{"compound": "tetragonal ordered Sc0.5In0.5N(001)", "space_group": "I4_1/amd", "system": "6.8 Å thin film", "method": "optB86b-vdW", "IP [eV]": 4.0}
{"compound": "rhombohedral ordered Mg0.5Zn0.5GeO3", "space_group": "R3", "system": "B-for-Ge substitution (BGe) (site 2 of 2), substitution level 1/8", "method": "DFT-LDA", "M_tot per cell [Bohr magnetons]": 0.999, "largest local magnetic moment (spin contribution) [Bohr magnetons]": 0.191}
{"compound": "rhombohedral NaSbTe2(11-20)", "space_group": "R-3m", "system": "6.5 Å thin film", "method": "GGA-PBEsol", "EA [eV]": 4.2}
{"compound": "rhombohedral ordered In0.5Ga0.5Te", "space_group": "R-3m", "system": "neutral missing In atom (VIn), 28-site supercell", "method": "GGA-PBEsol", "average outward relaxation of the first-neighbor shell around the defect [Å]": -0.077, "greatest distance moved by any host atom [Å]": 0.211}
{"compound": "orthorhombic Mg3TeSe2", "space_group": "Cmc2_1", "method": "GGA-PBEsol", "average high-frequency dielectric constant": 5.094, "zero-frequency electronic refractive index (directional average)": 2.257}
{"compound": "W2B", "space_group": "I4/mcm", "system": "neutral N interstitial, under -2% of biaxial strain in the (001) plane, 24-atom cell, B-rich", "method": "PET-OMat-S (machine-learned potential)", "defect formation energy [eV]": 2.4}
{"compound": "rutile GeO2", "space_group": "P42/mnm", "system": "(001) surface, 7.2 Å film", "method": "rSCAN", "EA [eV]": 6.3}
{"compound": "L12 La3In", "space_group": "Pm-3m", "system": "(111) surface, 14.7 Å film", "method": "GGA-PBE", "density of states within about 0.2 eV of the Fermi energy [states/eV per atom]": 1.367}
{"compound": "trigonal NbSiC2(11-20)", "space_group": "P3m1", "system": "9.7 Å thin film", "method": "GGA-PBE", "computed band gap E_g [eV]": 0.0}
{"compound": "NbNi3", "space_group": "Pmmn", "system": "(100) surface, 6.4 Å film", "method": "GGA-PBE", "computed band gap E_g [eV]": 0.0}
{"compound": "rock-salt ZrN", "space_group": "Fm-3m", "system": "(110) surface, 9.7 Å film", "method": "LDA (VWN)", "computed band gap E_g [eV]": 0.0, "experimental value": "bulk ZrN (Fm-3m): band gap = 0 eV (a metal, no gap)"}
{"compound": "rhombohedral LaY4N5", "space_group": "R-3m", "system": "Se-for-N substitution (SeN) (site 2 of 3), substitution level 1/15", "method": "GGA-PBE", "substitution energy [eV]": 0.4}